Computed values

Tl3ScF6 (space group Fm-3m, #225)
functional: HSE
theoretical minimum vertical gap between the valence and conduction bands: 4.38 eV
theoretical fundamental gap including spin–orbit effects: 3.74 eV
theoretical minimum vertical band gap in the presence of SOC: 4.11 eV

6H-SrMnO3 (space group P63/mmc, #194)
functional: HSE
theoretical minimum vertical gap between the valence and conduction bands: 3.01 eV
experimental value: SrMnO3 (4H hexagonal perovskite, P63/mmc): band gap = 2.5 eV (film, UV-Vis transmission)

Sr2Fe2P2N (space group C2/m)
functional: r²SCAN
theoretical minimum vertical gap between the valence and conduction bands: 0.60 eV

FrK2At3 (space group P-3m1, #164)
functional: HSE
theoretical minimum vertical gap between the valence and conduction bands: 3.77 eV
theoretical fundamental gap including spin–orbit effects: 2.85 eV
theoretical minimum vertical band gap in the presence of SOC: 2.85 eV

BaEuCu2Te2F2 (space group P4mm, #99)
functional: HSE
theoretical minimum vertical gap between the valence and conduction bands: 2.09 eV
theoretical fundamental gap including spin–orbit effects: 1.82 eV

C10H22Cl4Cu2N2 (space group P21/c, #14)
functional: HSE
theoretical minimum vertical gap between the valence and conduction bands: 4.53 eV
theoretical fundamental gap including spin–orbit effects: 4.51 eV

KTl2AuO2 (space group Pnnm)
functional: HSE
theoretical minimum vertical gap between the valence and conduction bands: 1.33 eV
theoretical fundamental gap including spin–orbit effects: 0.83 eV
theoretical minimum vertical band gap in the presence of SOC: 1.22 eV

GaAlSb2 (space group I-42d, #122)
functional: r2SCAN+rVV10
theoretical minimum vertical gap between the valence and conduction bands: 1.28 eV
theoretical fundamental gap including spin–orbit effects: 0.89 eV

NaLi2MnBr6 (space group P1)
functional: HSE
theoretical minimum vertical gap between the valence and conduction bands: 1.15 eV

Mg7(HPO4)4(PO4)2 (space group P-1, #2)
functional: HSE
theoretical minimum vertical gap between the valence and conduction bands: 7.34 eV
theoretical fundamental gap including spin–orbit effects: 7.23 eV

Tl3Sn2TaSe6 (space group C2/m, #12)
functional: r2SCAN+rVV10
theoretical minimum vertical gap between the valence and conduction bands: 0.50 eV
theoretical fundamental gap including spin–orbit effects: 0.36 eV

SrEuBr2F2 (space group P4mm, #99)
functional: HSE
theoretical minimum vertical gap between the valence and conduction bands: 3.44 eV

K5AuAs2 (space group P63/mmc, #194)
functional: HSE
theoretical minimum vertical gap between the valence and conduction bands: 1.10 eV
theoretical fundamental gap including spin–orbit effects: 1.00 eV
theoretical minimum vertical band gap in the presence of SOC: 1.00 eV

NaUO2Cl2 (space group Amm2)
functional: HSE
theoretical minimum vertical gap between the valence and conduction bands: 3.73 eV

CsPdPS4 (space group I4/mcm, #140)
functional: HSE
theoretical minimum vertical gap between the valence and conduction bands: 2.79 eV
theoretical fundamental gap including spin–orbit effects: 2.69 eV

NbFeRuGa (space group F-43m, #216)
functional: r²SCAN
theoretical minimum vertical gap between the valence and conduction bands: 0.24 eV